When TiCl4 (P2/c) is calculated with PBE+D3(BJ), the lowest optical phonon at the zone centre (negative if imaginary) is 46.33 cm⁻¹, the mean electronic relative permittivity is 3.981 and the long-wavelength refractive index (mean over directions) is 1.995.
We ran LDA on ZrWO5 (Pm) and found that its calculated band gap is 0.71 eV.
When Ga3NO3 (P63/m, No. 176) ((10-10) plane strained biaxially by +2.4%) is calculated with PBEsol, the volume is 13.4 Å³/atom.
We ran PBE on AuCuSn (I4/mmm, No. 139) and found that its density of states within about 0.2 eV of the Fermi level is 0.310 states/eV per atom.
We ran HSE06@PBE on paraelectric LiTaO3 (remark: doubtful: the step to a band edge, which was taken from another method's bands, may not hold here) and found that its calculated smallest direct gap is 5.224 eV. Experiment gives LiTaO3 (R3c) a smallest direct gap of 4.9 eV (298 K).
We ran PBEsol on CePdSn (F-43m, No. 216) and found that its lowest optical phonon at the zone centre (negative if imaginary) is 119.8 cm⁻¹.
We ran PBEsol on Mg2LaNi9 (R-3m, No. 166) ((0001) plane strained biaxially by +1%) and found that its strain normal to the (0001) plane is -0.691 %.
We ran revPBE on LiMnNbO4 (Imma, No. 74) (remark: not the ground state) and found that its density of states within about 0.4 eV of the Fermi level is 0.168 states/eV per atom, its spin polarisation near the Fermi level is 41.15 % and its largest spin moment on one atom is 4.455 μB.
When Br2Cl3F3 (Cm, No. 8) is calculated with r2SCAN+D4 (remark: doubtful), the hole mass (harmonic mean over directions) is 3.602 m_e.
We ran SevenNet-0 (machine-learned potential) on LaYAl2O6 (R32) and found that its lowest optical phonon at the zone centre (negative if imaginary) is -91.44 cm⁻¹.
When AlB2N3 (P63mc) (+1% biaxial strain in the (0001) plane, other dimensions held) is calculated with HSE06@PBE, the calculated smallest direct gap is 6.633 eV.
When tetragonal perovskite KNbO3 is calculated with PBE0@PBE, the calculated band gap is 4.15 eV.
When WAlN2 (P3m1) is calculated with PBE, the lowest optical phonon at the zone centre (negative if imaginary) is 173.7 cm⁻¹.
When TiNiSi4 (R-3m, No. 166) is calculated with PBEsol, the bulk modulus is 142 GPa.
When BiAlPAs (R3m, No. 160) is calculated with AM05 (remark: doubtful: it includes the strain energy of another functional's geometry), the energy of formation is -0.04 eV/atom.
We ran PBE on BaPbTi2O6 (Pmm2, No. 25) ((100) plane strained biaxially by -3%) (remark: doubtful) and found that its hole mass (harmonic mean over directions) is 1.742 m_e.
We ran PBE on Hg2ZnS3 (P3m1, No. 156) (remark: doubtful: the k-mesh, or the interpolation on it, may be too coarse) and found that its shear modulus (Hill average) is 17.82 GPa, its Young's modulus (Hill average) is 48.17 GPa, its elastic constant C11 is 78.21 GPa, its elastic constant C12 is 40.98 GPa, its elastic constant C13 is 37.78 GPa and its elastic constant C33 is 98.35 GPa.
We ran r2SCAN on ordered Ta0.25Nb0.75P (Pmm2, No. 25) and found that its volume is 15.9 Å³/atom.
We ran PBEsol on SiO2 (C2/c, No. 15) (-2.25% [100] uniaxial strain) and found that its mean electron mass is 0.56 m_e. In experiments on SiO2 (amorphous), the electron mass is 0.5 m_e (film, tunnelling effective mass, thermally grown thin oxide, Fowler-Nordheim tunnelling).
When AgNO2 (Imm2, No. 44) is calculated with PBEsol (remark: without LO-TO splitting), the top optical phonon is 1293 cm-1.
When BiSb3Se2Te4 (Imm2, No. 44) is calculated with TPSS (remark: doubtful: it includes the strain energy of another functional's geometry), the energy of formation is -0.01 eV/atom.
We ran AM05 on Ti4Co5Ni (P4/mmm, No. 123) ((110) plane strained biaxially by +1%) and found that its density of states within about 0.2 eV of the Fermi level is 1.276 states/eV per atom and its largest spin moment on one atom is 0.002 μB.
We ran PET-OMat-S (machine-learned potential) on C54 TiSi2 (Fddd, No. 70) ((001) plane strained biaxially by +1%) and found that its volume is 14.4 Å³/atom. As measured, unstrained TiSi2 (Fddd) has a volume of 14.14 Å³/atom (diffraction).
When PtCu2Al2 (R3m, No. 160) is calculated with PET-OMat-S (machine-learned potential) (remark: without LO-TO splitting), the top optical phonon is 321 cm-1.